C10H10O2 (P-1): theory against experiment

Volume. Calculations give 8.96 Å³/atom with r²SCAN+rVV10. Measurements give 9.64 Å³/atom (100 K, diffraction) and 9.74 Å³/atom (293 K, diffraction).